DFT results

We ran r2SCAN on CsLiS in P63/mmc and found that its atomic volume is 28 A^3/atom.
We ran Stillinger-Weber (force field) on greenockite (CdS) (uniaxial strain ε = -1% along [11-20]) and found that its atomic volume is 25 A^3/atom. Experimentally, unstrained CdS (P63mc) has a volume of 25.12 Å³/atom (diffraction).
We ran PBE on Zr2Al3C4 in P63/mmc (-2% biaxial strain in the (11-20) plane) and found that its atomic volume is 12 A^3/atom.
When 1T-TaS2 in P-3m1 is calculated with PBE+D3(BJ), the atomic volume is 19 A^3/atom. Experiment gives TaS2 (Fmm2) a volume of 35.06 Å³/atom (diffraction).
When B2 NiMn is calculated with PET-OMat-S (machine-learned potential), the atomic volume is 12 A^3/atom. Experiment gives it a volume of 13.23 Å³/atom (diffraction).
We ran LDA on Ge and found that its atomic volume is 22 A^3/atom. Experiment gives it a volume of 22.64 Å³/atom (298 K, diffraction).
When Mg2Zn3O5 in Cm is calculated with MACE-MPA-0 (machine-learned potential), the atomic volume is 12 A^3/atom.
When In2GaAlS6 in P-6m2, No. 187 is calculated with vdW-DF-C09, the atomic volume is 21 A^3/atom.
We ran MACE-MPA-0 (machine-learned potential) on A15 Mo3Pt (uniaxial strain ε = -1.6% along [111]) and found that its atomic volume is 16 A^3/atom. As measured, unstrained Mo3Pt (Pm-3n) has a volume of 15.50 Å³/atom (diffraction).
We ran GFN1-xTB (tight binding) on Sn2GeSi in P-4m2, No. 115 (-0.5% (001) biaxial strain) and found that its atomic volume is 28 A^3/atom.
We ran PET-OMat-S (machine-learned potential) on Y2Ni12As7 in P-6, No. 174 (-1% (0001) biaxial strain) and found that its atomic volume is 14 A^3/atom.
When In2GaN3 in Cm, No. 8 (-1% (010) biaxial strain) is calculated with PET-MAD-S 1.6 (machine-learned potential), the atomic volume is 14 A^3/atom.
When B8 MgTe is calculated with PBEsol, the atomic volume is 26 A^3/atom. In experiments on MgTe (P63mc), the volume is 33.00 Å³/atom (diffraction).
We ran PBEsol on InGaNAs in R3m, No. 160 (uniaxial strain ε = +1.5% along [11-20]) and found that its atomic volume is 19 A^3/atom.
When GaAs in P63/mmc, No. 194 (P = 8 GPa) is calculated with PBE, the atomic volume is 18 A^3/atom. When GaAs (F-43m) at ambient pressure is measured, the volume is 22.59 Å³/atom (diffraction).
When famatinite-type Cu3AsSe4 (+1.5% (100) biaxial strain) is calculated with PET-OMAD-S (machine-learned potential), the atomic volume is 21 A^3/atom.